elpasolite Cs2NaYBr6 (Fm-3m): calculated and measured properties

### Volume
| source | value | notes |
|---|---|---|
| PET-OMAD-S+D3(BJ) (machine-learned potential) | 33.41 Å³/atom | calculated |
| LDA | 32.93 Å³/atom | calculated |
| PBEsol | 35.37 Å³/atom | calculated |
| the RPA on the volume (on PBEsol's orbitals) | 35.56 Å³/atom | calculated |
| MACE-MPA-0 (machine-learned potential) | 38.2 Å³/atom | calculated |
| PET-OMat-S (machine-learned potential) | 38.03 Å³/atom | calculated |
| WC | 35.56 Å³/atom | calculated |
| PBE | 37.99 Å³/atom | calculated |
| r²SCAN+SOC | 36.45 Å³/atom | calculated |
| RPBE | 40.66 Å³/atom | calculated |
| r²SCAN+rVV10 | 35.23 Å³/atom | calculated |
| r2SCAN | 36.44 Å³/atom | calculated |
| rSCAN | 36.2 Å³/atom | calculated |
| HSE06 | 37.42 Å³/atom | calculated |
| measured | 36.12 Å³/atom | diffraction |

### Lattice constant a
| source | value | notes |
|---|---|---|
| r2SCAN | 11.33 Å | calculated |
| PBEsol | 11.23 Å | calculated |
| measured | 11.301 Å | elpasolite (cubic K2NaAlF6 type), powder X-ray diffraction |
| measured | 11.3 Å | - |
| measured | 11.305 Å | diffraction |